First-principles data

monoclinic Ca$_{2}$Sb$_{2}$O$_{7}$ (space group P2$_{1}$, monoclinic) by DFT-r2SCAN => crystallographic density D$_{x}$ 5.124 g/cm^3, mean nearest-neighbour (NN) spacing 2.012 angstrom, a-axis lattice constant 7.664 angstrom, b-axis lattice constant 5.519 angstrom, c-axis length 13.49 angstrom, lattice angle β of the conventional cell 98.19 deg
tetragonal SbICl$_{6}$ (space group P-42$_{1}$m, tetragonal) by r2SCAN+rVV10 (remark: doubtful: it includes the strain energy of another functional's geometry) => formation energy from the elements -0.65 eV/atom
In2SbAl2P5 (space group I-4m2), on the lattice of In2GaAl2P5 by r2SCAN+SOC => DOS within ~0.2 eV of E$_{F}$ 0.223 states/eV per atom
monoclinic Mn$_{3}$Fe$_{2}$Co$_{2}$ (space group Cm, monoclinic) by PBEsol+DMFT => largest paramagnetic-state d-shell local moment at long times 1.734 Bohr magnetons, maximum short-time (τ = 0) d-shell moment 2.503 Bohr magnetons
TiTa2C (space group Cmmm) by DFT-PBEsol => formation energy from the elements -0.36 eV/atom
beta-CrPO$_{4}$, ferromagnetic (110) planes stacked antiferromagnetically by DFT-PBEsol => V/N 10.2 Å³ per atom; vs lab value: CrPO4 (Imma): volume = 11.74 Å³/atom (diffraction)
monoclinic PtTaF$_{6}$ (space group C2/m, monoclinic) by r2SCAN+rVV10 => DOS within ~0.2 eV of E$_{F}$ 0.489 states/eV per atom
Ni2SbPO8 (space group Imm2) by DFT-r2SCAN => net magnetization 0.17 μB per atom
C15 HoAl$_{2}$, uniaxial [001] strain of +3.6%, laterally clamped by DFT-PBEsol (remark: not the ground state; doubtful: the cells may differ in a second way, such as a distortion that only some of them made, so their differences needn't come from the stated change) => net magnetization 1.19 μB per atom; vs lab value: unstrained HoAl2 (Fd-3m): saturation moment per atom = 3.06 μB (single crystal, 4.2 K, magnetization)
orthorhombic ordered AlP$_{0.625}$Sb$_{0.375}$ (space group Amm2, orthorhombic) by DFT-PBEsol => longitudinal acoustic velocity (polycrystalline average) 6.098 km/s, speed of sound (shear waves, polycrystal) 3.384 km/s, Debye temperature from elastic constants 392.4 K
triclinic CuS$_{2}$C$_{2}$O$_{6}$H$_{6}$ (space group P-1, triclinic) by HSE06+D3(BJ) => computed band-gap energy 4.13 eV
rhombohedral GeSi$_{12}$C (space group R3m, rhombohedral) by MACE-MPA-0 (machine-learned potential) => B$_{0}$ 88 GPa
orthorhombic B$_{4}$P$_{3}$Bi (space group Amm2, orthorhombic) by DFT-PBEsol => B$_{0}$ 139 GPa
C7H7ClO4 (space group P-1), at 2 GPa by rVV10 => lowest zone-center optical phonon frequency (negative if imaginary) 51.98 cm-1
trigonal LaGaN$_{2}$ (space group P3$_{1}$21, trigonal), uniaxial [0001] strain of -3.6%, laterally clamped by DFT-HSE06 => mean nearest-neighbour (NN) spacing 2.028 angstrom, shortest La–neighbor distance in the first coordination shell 2.455 angstrom, distance from lanthanum to the furthest atom in its first coordination sphere 2.486 angstrom
TaMoReSe6 (space group Cm), +2.25% shear strain between [001] and [010] by DFT (LDA) => computed band-gap energy 0.54 eV
Ga2Se2Te (space group I41md), +0.5% biaxial strain in the (100) plane by PBEsol+D3(BJ) (remark: doubtful: the result may owe much to the strain of another method's geometry) => computed band-gap energy 1.67 eV
Ca₂FeMoO₆ (space group #123), at the lattice parameters of Sr₂FeMoO₆ by DFT-r2SCAN (remark: doubtful) => mean nearest-neighbour (NN) spacing 2.114 angstrom, average Ca-site bond length (12 nearest neighbors) 2.798 angstrom
RuCo5Cu2 (space group P-6m2), +2.25% shear strain between [11-20] and [0001] by DFT-r2SCAN => DOS within ~0.2 eV of E$_{F}$ 0.848 states/eV per atom, spin polarisation of the electronic states near the Fermi level -52.03 %, maximum local spin moment 1.856 Bohr magnetons
RbCaH3 (space group Pm-3m), +2.4% biaxial strain in the (001) plane, other dimensions held by DFT-PBEsol => total energy per atom referenced to zero strain 3.651 meV/atom, average in-plane stress (σ$_{xx}$ + σ$_{yy}$)/2 (tensile > 0) 1.427 GPa
hexagonal PrNi$_{5}$ (space group P6/mmm, hexagonal), (0001) plane strained biaxially by +0.8% by DFT-PBEsol (remark: doubtful) => net magnetization 0.05 μB per atom
orthorhombic Mg$_{2}$CdS$_{2}$Te (space group Cmc2$_{1}$, orthorhombic) by PET-OMat-S (machine-learned potential) => Hill-averaged shear modulus G$_{H}$ 16.06 GPa, modulus of elasticity (Hill average) 43.22 GPa, VRH Poisson's ratio 0.345, longitudinal acoustic velocity (polycrystalline average) 4.348 km/s, speed of sound (shear waves, polycrystal) 2.112 km/s, Debye temperature from elastic constants 235.2 K
Ni12AlP3 (space group P4/mmm), -1.6% biaxial strain in the (100) plane by HISS => V/N 10.1 Å³ per atom
cubic BeCu$_{3}$S$_{4}$ (space group P-43m, cubic) by r2SCAN+D3(BJ) => formation energy from the elements -0.52 eV/atom
tetragonal C$_{4}$H$_{12}$Cl$_{2}$CoN$_{20}$ (space group P4nc, tetragonal), P = 16 GPa by PET-OMat-S (machine-learned potential) (remark: without LO-TO splitting) => maximum zone-center phonon frequency (no LO-TO splitting) 3508 cm-1
orthorhombic BaYb$_{2}$NiO$_{5}$ (space group Immm, orthorhombic) by DFT-HSE06 => distance from nickel to the furthest atom in its first coordination sphere 1.864 angstrom
orthorhombic Sr$_{2}$Ca$_{2}$SiGe (space group Imma, orthorhombic), (001) plane strained biaxially by -3% by MVS => hole effective mass m$_{h}$* harmonically averaged over directions 0.381 m_0
Cd6SSe2Te3 (space group Pm) by PET-OMAD-S (machine-learned potential) => lowest zone-center optical phonon frequency (negative if imaginary) 24.48 cm-1
Ruddlesden–Popper Sr3V2O7 (space group I4/mmm) by DFT-r2SCAN => V/N 12.4 Å³ per atom
LiLuO2 (space group I41/amd) by DFT-PBEsol => hole effective mass m$_{h}$* harmonically averaged over directions 0.893 m_0
Sn₂SiPTe₂ (space group #115), at the lattice parameters of Ti₂SiPTe₂ by DFT-HSE06 => computed band-gap energy 0.00 eV
hexagonal Hf$_{3}$Pt$_{2}$CoAl$_{3}$ (space group P-62m, hexagonal) by PBEsol+DMFT => largest paramagnetic-state d-shell local moment at long times 0.162 Bohr magnetons, maximum short-time (τ = 0) d-shell moment 1.368 Bohr magnetons, QP mass enhancement 1.088